Simulation summary

YScIn2N4 (I-4m2) / B1WC / calculated E_gap 2.10 eV
MnFeB2 (Amm2), +1.5% isotropic strain within the (001) plane / DFT-LDA / calculated E_gap 0.00 eV
MgGaAlSeS2Te (P1) / DFT-LDA / calculated E_gap 2.05 eV
LiAgGa2S4 (I-4) / HSE06 hybrid DFT / calculated E_gap 3.21 eV
ordered Sc0.5In0.5N (Pmmn) / HSE06 hybrid DFT / calculated E_gap 2.90 eV
Ga2S2Te (I41md), +1.5% isotropic strain within the (110) plane / DFT (PBEsol) / calculated E_gap 1.96 eV
B3PAsSb (P3m1) / HSE06 hybrid DFT / calculated E_gap 1.06 eV
Be4IrIn (F-43m) / B3PW91 / calculated E_gap 0.84 eV
HfZrTiS6 (P3m1), -0.75% uniaxial deformation along [11-20] / HISS / calculated E_gap 1.50 eV
Zr2TeSe6 (C2/m) / r2SCAN meta-GGA / calculated E_gap 1.05 eV
KSnSb (P3m1) / r2SCAN meta-GGA / calculated E_gap 0.51 eV; vs measured: KSnSb (P63mc): optical gap 0.54 eV (from a Tauc plot for an indirect gap, at an unstated temperature, by diffuse reflectance)
ordered In0.25Ga0.25Al0.5N (Amm2) / HSE06 hybrid DFT / calculated E_gap 2.89 eV
LiCuInAlTeS3 (P1) / HSE06 hybrid DFT / calculated E_gap 2.49 eV
YFAt2 (Cm) / HISS / calculated E_gap 3.28 eV
sulvanite-type Cu3VTe4 / M06 / calculated E_gap 1.97 eV
Ni2Ga2Sn (P-3m1) / r2SCAN+SOC / calculated E_gap 0.00 eV
MgCu2HfTe4 (I-42m), -1% isotropic strain within the (001) plane / DFT (PBEsol) / calculated E_gap 0.78 eV
Ba2IrO4 (I4/mmm), ε_biax = +1% in the (110) plane, all other strains zero / r2SCAN meta-GGA / calculated E_gap 0.00 eV; vs measured: Ba2IrO4 (I4/mmm): band gap 0.11 eV (film, 295 K, optical absorption edge)
Zr2TiPt3GeSi2 (Imm2), [010]–[001] shear strain: +1.5% / WC / calculated E_gap 1.11 eV
In2GaAsSb2 (P3m1), +0.75% isotropic strain within the (0001) plane / HSEsol / calculated E_gap 0.00 eV
HfZrSnS6 (P312), at the lattice parameters of HfZrSnSe6 / HSE12s / calculated E_gap 1.25 eV
monoclinic BaBiO3 (C2/m) / r2SCAN+SOC / calculated E_gap 0.22 eV
NbMo5PtIr (Pmm2) / HSE12s+SOC / calculated E_gap 0.00 eV
Co2FeSn (P4/mmm) / r2SCAN+SOC / calculated E_gap 0.00 eV